Calculations on monoclinic MgCdZnSe3 [Cm] with r2SCAN meta-GGA yield a static k value of 8.7.
With DFT (PBEsol), we obtain for sperrylite (PtAs2) a compression modulus of 156 GPa. In the lab, it shows a bulk modulus of 224 GPa (cubic pyrite, powder, synchrotron X-ray diffraction in diamond anvil cell).
With HISS, we obtain for AgCd2GaSe4 [I-42m] a calculated band gap of 1.81 eV. As measured, AgCd2GaSe4 (phase not stated) has a band gap of 1.74 eV (77 K, approximate value).
Calculations on tetragonal In2GaP3 [I-4m2] (at 4 GPa) with r2SCAN meta-GGA yield a calculated E_g^dir of 1.488 eV.
Calculations on rhombohedral Ga3Al2N4P [R3m] (under biaxial strain of +1% in the (10-10) plane) with PET-OMAD-S (machine-learned potential) yield a cell volume per atom of 12.6 Å^3/atom.
With r2SCAN meta-GGA, we obtain for cubic NiGe [P213] (constrained to the NiSi lattice) a lowest Γ-point phonon frequency excluding acoustic modes (imaginary reported as negative) of 108.5 cm-1.
Calculations on rhombohedral Pb3Mg2S3Se2 [R3m] with PET-MAD-S 1.6 (machine-learned potential) yield a lowest Γ-point phonon frequency excluding acoustic modes (imaginary reported as negative) of 33.78 cm-1.
With WC, we obtain for hexagonal LaCuO2 [P63/mmc] (remark: doubtful) a hole effective mass (harmonic mean over directions) of 2.485 m₀.
With HSE06 hybrid DFT, we obtain for Al6PAs5 [P-4m2] a calculated E_g^dir of 2.122 eV.
With HSE06 hybrid DFT, we obtain for rhombohedral LaFeCo2 [R-3m] a cell volume per atom of 20.1 Å^3/atom.
With r2SCANh, we obtain for rhombohedral Mg2STe [R3m] a calculated band gap of 2.57 eV.
Calculations on trigonal ZnGeTeO6 [P312] with SevenNet-l3i5+D3(BJ) (machine-learned potential) (remark: without LO-TO splitting) yield an ω_max(Γ) of 676 cm-1.